Calculated properties

Calculations on LiSr2AgO4 (space group P4/mmm) with r2SCAN meta-GGA yield a heat of formation of -2.00 eV atom⁻¹. Calculations on monoclinic Ba₂CN₂BrI (space group #8) (at 1.5 GPa) with GGA-PBEsol yield a minimum optical phonon frequency ω_min at the Γ point (imaginary modes negative) of 58.41 1/cm, a mean high-frequency relative permittivity of 3.817 and a mean long-wavelength refractive index of 1.954. With GGA-PBEsol, we obtain for tetragonal NaLiTeO₄ (space group #82) a m_e* of 0.65 mₑ. With HSE06 hybrid DFT, we obtain for rhombohedral ordered Hg₀.₂₅Zn₀.₇₅S₀.₅Te₀.₅ (space group #160) a heat of formation of -0.59 eV atom⁻¹. With DFT-LDA, we obtain for monoclinic KSnBrI₂ (space group #11) a m_e* of 0.57 mₑ. Calculations on Ag2ZnSiO4 (space group Pc) (-0.5% uniaxial strain along [001]) with GGA-PBEsol yield a mean atomic volume of 12.8 Å³/atom. When unstrained Ag2ZnSiO4 (Pc) is measured, the volume is 12.98 Å³/atom (diffraction). Calculations on tetragonal FeIn (space group #123) with r2SCAN meta-GGA (remark: doubtful: it relaxed to a cell whose proportions differ from the given one's by over 8%) yield a mean atomic volume of 16.7 Å³/atom. With HSE06 hybrid DFT, we obtain for CaCr2As2 (space group P-3m1) (remark: not the ground state; without LO-TO splitting) a maximum zone-center phonon frequency (no LO-TO splitting) of 220 1/cm. With PET-OMat-S (machine-learned potential), we obtain for NiAs-type PtSn (space group P63/mmc) (+0.75% biaxial strain in the (0001) plane) a mean atomic volume of 21.0 Å³/atom. When unstrained PtSn (P63/mmc) is measured, the volume is 19.81 Å³/atom (diffraction). With PET-OMAD-S+D3(BJ) (machine-learned potential), we obtain for monoclinic SrRuCdH₆ (space group #8) a heat of formation of -0.36 eV atom⁻¹. With rVV10, we obtain for monoclinic Zr₃WSSe₇ (space group #6) a heat of formation of -0.97 eV atom⁻¹. With HSE06 hybrid DFT, we obtain for tetragonal CdTe (space group #136) a heat of formation of -0.56 eV atom⁻¹. Experiment gives CdTe (ZnS type, F-43m) a formation enthalpy of -24.33 kcal/mol (298 K).